Computed values

compound, symmetry, theory, average volume per atom [Å³/atom], experiment
GeSbTe2Cl, #160, r2SCAN+rVV10, 30, -
RbNaTiO3, #63, r2SCAN+rVV10, 15, -
Li5VO2F4, #157, r2SCAN+U, 8, -
Th3CTe, #63, r²SCAN, 27, -
ScNiP, #216, r²SCAN, 15, -
Na3TbTl4, #155, r²SCAN, 26, -
LuSiI, #164, r2SCAN+rVV10, 26, -
NaTcP2, #194, r²SCAN, 17, -
Zr2HS3Br3, Cm, r2SCAN+rVV10, 25, -
CdZn3Ti2O8, #5, r²SCAN, 12, -
LiMgGa, #62, GGA-PBEsol, 17, -
Mg3V2B2O4, #166, r²SCAN, 9, -
CaRh2B2, #70, r²SCAN, 14, volume = 14.29 Å³/atom (diffraction)
ThHS, P4/nmm, GGA-PBEsol, 16, -
Cr6IrSi, #200, r²SCAN, 13, -
NaNdTi2O6, #31, r²SCAN, 11, -